zinc blende boron monoarsenide, +1.6% uniaxial strain along [110] by r²SCAN -> volume 13.9 Å³ per atom; vs measured: unstrained BAs (F-43m): volume = 13.63 Å³/atom (diffraction)
Mg2CdZn2S5 (space group I-4m2) by HSE -> calculated smallest direct gap 3.364 eV
Fr2PIBr4 (space group I4mm) by r2SCAN+SOC -> volume 42.7 Å³ per atom
Mg2PdO4 (space group Cmmm) by r2SCAN+D3(BJ) -> calculated band gap 1.98 eV
PtS (space group P42/mmc) by GGA-PBEsol (remark: without LO-TO splitting) -> highest zone-center phonon 476 cm⁻¹
CaLaPt2Zn2 (space group P-3m1) by r²SCAN (remark: without LO-TO splitting) -> highest zone-center phonon 201 cm⁻¹
Pd5AuAg2 (space group P2/m) by r²SCAN -> density of states within about 0.2 eV of the Fermi level 0.979 states/eV per atom
NiZrF6 (space group Fm-3m) by AM05 -> volume 16.0 Å³ per atom